Simulation summary

Crystal; Symmetry; Case; Method; Result; experiment
TiSi2-type titanium digermanide; -; under biaxial strain of -0.5% in the (010) plane; r2SCAN; "a-axis lattice constant 5.020 Å; lattice parameter b 8.637 Å; c-axis lattice parameter 8.688 Å; crystal density 6.810 g/cm³; average distance from each atom to its closest neighbor 2.605 Å; shortest center-to-vertex distance in the Ge coordination polyhedron 2.605 Å"; "TiGe2 (Fddd): a = 8.611, b = 5.031, c = 8.789 Å (powder XRD, on the paper's own axes); unstrained TiGe2 (TiSi2 type, Fddd): density = 6.69 g/cm³ (X-ray)"
ScSbSe3; -; isolated sheet; r2SCAN; "a-axis lattice constant 3.967 Å; average distance from each atom to its closest neighbor 2.730 Å; separation of the outermost nuclei along the surface normal 6.529 Å; shortest center-to-vertex distance in the Sc coordination polyhedron 2.622 Å; maximum first-shell Sc–neighbour separation r_max 2.878 Å"; -
NaSeO2F; P21/m; -; HSE06; "a-axis lattice constant 3.756 Å; lattice parameter b 5.840 Å; c-axis lattice parameter 7.089 Å; crystal density 3.272 g/cm³; average distance from each atom to its closest neighbor 1.836 Å; β (conventional cell) 93.21 deg"; -
monoclinic Hg4Cd2S3Se3; Cm; -; r2SCAN; "a-axis lattice constant 18.57 Å; lattice parameter b 4.284 Å; c-axis lattice parameter 8.565 Å; crystal density 6.814 g/cm³; average distance from each atom to its closest neighbor 2.597 Å; β (conventional cell) 103.3 deg"; -
rhombohedral AlTiO3; R-3; -; r2SCAN; "a-axis lattice constant 4.897 Å; c-axis lattice parameter 13.78 Å; crystal density 4.278 g/cm³; average distance from each atom to its closest neighbor 1.886 Å; shortest center-to-vertex distance in the Al coordination polyhedron 1.855 Å; maximum first-shell Al–neighbour separation r_max 1.975 Å"; -
Ca5Ir3S12; P-62m; +0.8% uniaxial strain along [1-100]; r2SCAN; "a-axis lattice constant 11.30 Å; c-axis lattice parameter 3.704 Å; crystal density 4.737 g/cm³; average distance from each atom to its closest neighbor 2.490 Å; shortest center-to-vertex distance in the Ca coordination polyhedron 2.753 Å; maximum first-shell Ca–neighbour separation r_max 2.935 Å"; -
orthorhombic BiSF; Pnma; -; r²SCAN+D3(BJ); "a-axis lattice constant 6.695 Å; lattice parameter b 3.917 Å; c-axis lattice parameter 8.528 Å; crystal density 7.722 g/cm³; average distance from each atom to its closest neighbor 2.499 Å; min. NN distance for Bi 2.421 Å"; -
rhombohedral RuAg2Br6; R-3; -; r²SCAN+rVV10; "a-axis lattice constant 6.841 Å; c-axis lattice parameter 17.36 Å; crystal density 5.637 g/cm³; average distance from each atom to its closest neighbor 2.561 Å"; -
tetragonal InSe (indium monoselenide); I4/mmm; -; r2SCAN; "a-axis lattice constant 4.174 Å; c-axis lattice parameter 11.51 Å; crystal density 6.419 g/cm³; average distance from each atom to its closest neighbor 2.648 Å; shortest center-to-vertex distance in the Se coordination polyhedron 2.648 Å; maximum first-shell Se–neighbour separation r_max 3.386 Å"; InSe (rhombohedral, R3m): density = 5.53 g/cm³
W2Pt2AlCu; P21/m; -1% biaxial strain in the (001) plane; r2SCAN; "a-axis lattice constant 5.408 Å; lattice parameter b 2.719 Å; c-axis lattice parameter 11.88 Å; crystal density 16.12 g/cm³; average distance from each atom to its closest neighbor 2.636 Å; shortest center-to-vertex distance in the W coordination polyhedron 2.697 Å"; -
triclinic C14H12Br4; P-1; at 0.5 GPa; HSE06+D3; "a-axis lattice constant 6.588 Å; lattice parameter b 7.118 Å; c-axis lattice parameter 8.723 Å; crystal density 2.287 g/cm³; average distance from each atom to its closest neighbor 1.263 Å; shortest center-to-vertex distance in the H coordination polyhedron 1.084 Å"; C14H12Br4 (P-1): a = 6.614, b = 7.177, c = 8.776 Å (single crystal, 100 K, single-crystal X-ray diffraction, on the paper's own axes)
tetragonal Pt9Cr2Ti; P4/mmm; -; r2SCAN; "a-axis lattice constant 3.906 Å; c-axis lattice parameter 11.71 Å; crystal density 17.72 g/cm³; average distance from each atom to its closest neighbor 2.739 Å"; -
rhombohedral Ga3B4N4P3; R3m; at 4.5 GPa; r²SCAN+rVV10; "a-axis lattice constant 2.949 Å; c-axis lattice parameter 60.38 Å; crystal density 4.397 g/cm³; average distance from each atom to its closest neighbor 1.798 Å; shortest center-to-vertex distance in the P coordination polyhedron 1.848 Å; maximum first-shell P–neighbour separation r_max 1.951 Å"; -
cubic Al2Pd; Fm-3m; at 8 GPa; r2SCAN; "a-axis lattice constant 5.788 Å; crystal density 5.493 g/cm³; average distance from each atom to its closest neighbor 2.506 Å; shortest center-to-vertex distance in the Al coordination polyhedron 2.506 Å; maximum first-shell Al–neighbour separation r_max 2.506 Å; relative change in volume ΔV/V_0 -5.682 %"; -
ZrCr6Ge6; P6/mmm; -1.5% uniaxial strain along [0001]; r2SCAN; "a-axis lattice constant 5.027 Å; c-axis lattice parameter 8.110 Å; crystal density 7.850 g/cm³; average distance from each atom to its closest neighbor 2.518 Å; shortest center-to-vertex distance in the Zr coordination polyhedron 2.792 Å; maximum first-shell Zr–neighbour separation r_max 3.224 Å"; -
monoclinic TiGa4O8; C2/m; at 4 GPa; r2SCAN; "a-axis lattice constant 12.10 Å; lattice parameter b 3.020 Å; c-axis lattice parameter 9.474 Å; crystal density 5.291 g/cm³; average distance from each atom to its closest neighbor 1.866 Å; shortest center-to-vertex distance in the O coordination polyhedron 1.820 Å"; -
monoclinic FeCaSrN2; C2/m; [100] axis strained uniaxially by -2.25%; HSE06; "a-axis lattice constant 11.60 Å; lattice parameter b 5.005 Å; c-axis lattice parameter 7.511 Å; crystal density 3.943 g/cm³; average distance from each atom to its closest neighbor 2.125 Å; shortest center-to-vertex distance in the N coordination polyhedron 1.889 Å"; -
rhombohedral NiIn2Co5; R3m; -; PBEsol; "a-axis lattice constant 2.737 Å; c-axis lattice parameter 48.48 Å; crystal density 9.234 g/cm³; average distance from each atom to its closest neighbor 2.486 Å; shortest center-to-vertex distance in the Co coordination polyhedron 2.396 Å; maximum first-shell Co–neighbour separation r_max 2.737 Å"; -
tetragonal SnWSr4O8; P4/mmm; -; r2SCAN; "a-axis lattice constant 3.981 Å; c-axis lattice parameter 12.82 Å; crystal density 6.385 g/cm³; average distance from each atom to its closest neighbor 2.143 Å"; -
tetragonal Mn8Ge; I4/mmm; under biaxial strain of +0.8% in the (001) plane; r2SCAN; "a-axis lattice constant 7.510 Å; c-axis lattice parameter 3.472 Å; crystal density 8.684 g/cm³; average distance from each atom to its closest neighbor 2.362 Å; shortest center-to-vertex distance in the Mn coordination polyhedron 2.326 Å; maximum first-shell Mn–neighbour separation r_max 2.660 Å"; -
BiS2; C2/m; +1.6% uniaxial strain along [001]; r²SCAN+D3(BJ); "a-axis lattice constant 15.84 Å; lattice parameter b 4.009 Å; c-axis lattice parameter 11.59 Å; crystal density 6.232 g/cm³; average distance from each atom to its closest neighbor 2.430 Å; shortest center-to-vertex distance in the Bi coordination polyhedron 2.609 Å"; -
monoclinic ordered PbS0.625Se0.125Te0.25; P2/m; [001] axis strained uniaxially by +1.5%; HSE06; "a-axis lattice constant 7.485 Å; lattice parameter b 4.312 Å; c-axis lattice parameter 14.59 Å; crystal density 7.704 g/cm³; average distance from each atom to its closest neighbor 3.021 Å; shortest center-to-vertex distance in the S coordination polyhedron 2.970 Å"; -
4H-Ge; P63/mmc; +3% uniaxial strain along [0001]; r2SCAN; "a-axis lattice constant 3.992 Å; c-axis lattice parameter 13.54 Å; crystal density 5.164 g/cm³; average distance from each atom to its closest neighbor 2.464 Å; shortest center-to-vertex distance in the Ge coordination polyhedron 2.464 Å; maximum first-shell Ge–neighbour separation r_max 2.525 Å"; "unstrained Ge (4-layer polytype, P63/mmc): a = 3.99, c = 13.107 Å (powder X-ray diffraction refinement); unstrained Ge (diamond, Fd-3m): density = 5.32 g/cm³ (298 K)"
Y2ScNi9; R-3m; at 4.5 GPa; PBEsol; "a-axis lattice constant 4.783 Å; c-axis lattice parameter 23.81 Å; crystal density 7.929 g/cm³; average distance from each atom to its closest neighbor 2.473 Å; shortest center-to-vertex distance in the Ni coordination polyhedron 2.371 Å; maximum first-shell Ni–neighbour separation r_max 3.075 Å"; -